{"compound": "magnesium nitride (Mg3N2)", "space_group": "R3m", "method": "HSE", "computed band gap [eV]": 2.32, "measured": "Mg3N2 (Ia-3): band gap = 2.8 eV"}
{"compound": "ordered GaTa0.5Nb1.5O6", "space_group": "Cm", "method": "r²SCAN", "formation enthalpy [eV per atom]": -2.66}
{"compound": "Nb5Si3", "space_group": "I4/mcm", "method": "r²SCAN", "superconducting gap variation across the Fermi surface (r2SCAN, SOC-corrected where applicable) [%]": 28, "clean-limit London penetration depth (r2SCAN, with any spin-orbit correction) [nm]": 80, "clean-limit coherence length (r2SCAN, with any SOC correction) [nm]": 218, "product λ⟨ω²⟩ of EPC constant and mean square phonon frequency in r2SCAN, with any SOC correction [meV²]": 302, "Allen-Dynes logarithmic average frequency ωln (r2SCAN, any SOC correction included) [meV]": 21.8}
{"compound": "Cs3GeTe3", "space_group": "C2/c", "method": "HSE", "computed smallest direct gap [eV]": 1.93}
{"compound": "scandium tin telluride (Sc2Sn3Te6)", "space_group": "C2/m", "method": "r²SCAN+rVV10", "mass density [g cm⁻³]": 5.76, "formation energy ΔEcp relative to the most competing phases [meV per atom]": 68, "crystal binding energy relative to isolated atoms [eV per atom]": 3.82}
{"compound": "ordered Ta0.5Nb0.5C", "space_group": "R-3m", "system": "spin-orbit: if heavy", "method": "the Boltzmann equation for a metal (on r²SCAN's electron-phonon coupling, with PBEsol's spin-orbit correction)", "ρph(300 K) [uOhm cm]": 23.17, "phonon-limited resistivity at 300 K along the most conductive direction (r2SCAN, with any spin-orbit correction) [uOhm cm]": 22.23, "ratio of worst-direction to best-direction resistivity in r2SCAN, after any SOC correction": 1.14, "conduction-electron mean free path at 300 K calculated with r2SCAN plus any correction for spin-orbit interaction [nm]": 3.6, "Drude relaxation time at 300 K (r2SCAN, with any spin-orbit correction) [fs]": 4.0, "300 K resistivity of 8-nm-wide square nanowires from r2SCAN, corrected for spin-orbit interaction where applicable [uOhm cm]": 31.5}
{"compound": "zirconium nitride (Zr2N)", "space_group": "P4_2/mnm", "system": "(1 1 1) facet", "method": "GGA-PBEsol", "work function Φ [eV]": 3.88}
{"compound": "TaPdPt2", "space_group": "I4/mmm", "method": "PBEsol with the coupling to phonons, with spin-orbit coupling", "Sommerfeld coefficient with SOC [mJ/(mol K²)]": 4.03}
{"compound": "Ge19S22", "space_group": "Amm2", "method": "r²SCAN+D4", "net magnetization [μB/atom]": 0.00}
{"compound": "BiAl3GaInSb4", "space_group": "R3m", "method": "HSE06+D3", "computed smallest direct gap [eV]": 0.84, "mass density [g cm⁻³]": 5.40, "formation energy ΔEcp relative to the most competing phases [meV per atom]": 41}
{"compound": "La2NiP2", "space_group": "P63/mmc", "method": "r²SCAN", "mass density [g cm⁻³]": 5.89, "formation energy ΔEcp relative to the most competing phases [meV per atom]": 30, "crystal binding energy relative to isolated atoms [eV per atom]": 5.32, "DOS at EF [per eV per atom]": 0.27}
{"compound": "BaTaNbSe4", "space_group": "Pbcm", "system": "temperature: 300, mass of: Ba, mass: 226.0", "method": "Boltzmann equation in r²SCAN, with Ba's mass set to 226", "r2SCAN Boltzmann-transport lattice thermal conductivity κ_lat at 300 K, averaged over x, y and z, with the mass of one element artificially changed [W m⁻¹ K⁻¹]": 3.11, "r2SCAN Boltzmann-transport lattice thermal conductivity κl along the best-conducting direction at 300 K after mass substitution on one element [W m⁻¹ K⁻¹]": 4.02, "κ_lat along the lowest-conductivity axis (T = 300 K, BTE, r²SCAN, mass of one atomic species changed) [W m⁻¹ K⁻¹]": 1.83, "κL,max/κL,min at 300 K (r²SCAN, BTE, mass of one element modified)": 2.19, "direction-averaged κL at 300 K without isotope scattering (r2SCAN phonon BTE, modified atomic mass for one element) [W m⁻¹ K⁻¹]": 3.18, "r²SCAN BTE mode-averaged phonon linewidth normalized by frequency at 300 K with mass substitution on one element [%]": 0.79}
{"compound": "CuAgBaSiTe4", "space_group": "P3_1", "method": "r²SCAN", "shear elastic modulus [GPa]": 18, "elastic modulus (E) [GPa]": 46}
{"compound": "β-SrBr2", "space_group": "Fm-3m", "system": "gap: G0W0", "method": "the Bethe-Salpeter equation (on r²SCAN's bands)", "BSE binding energy of the lowest singlet exciton [eV]": 0.641, "energy separation from S1 to the first bright excitonic state [meV]": 394, "offset above S1 of the lowest singlet exciton that is not optically dark [meV]": 394, "total oscillator strength of the first bright excitonic transition [per nm³]": 9.15, "first bright exciton's oscillator strength in its most strongly absorbed polarisation [per nm³]": 9.1}
{"compound": "barium scandium iridium oxide (Ba3Sc2IrO9)", "space_group": "P-3m1", "method": "r²SCAN, with HSE06's ε∞", "wavenumber of the highest vibrational mode at the Brillouin zone center with TO–LO splitting [cm⁻¹]": 777, "largest principal refractive index": 2.27}
{"compound": "TaZrAsS (11-20) surface", "space_group": "P3m1", "method": "r²SCAN+rVV10", "work function Φ [eV]": 3.91}